How well do first-principles methods describe C18H20 (P21/c)?

Volume
- calculated, r²SCAN+rVV10: 8.22 Å³/atom
- measured: 8.62 Å³/atom (296 K, diffraction)
- measured: 9.43 Å³/atom (180 K, diffraction)
- measured: 8.95 Å³/atom (298 K, diffraction)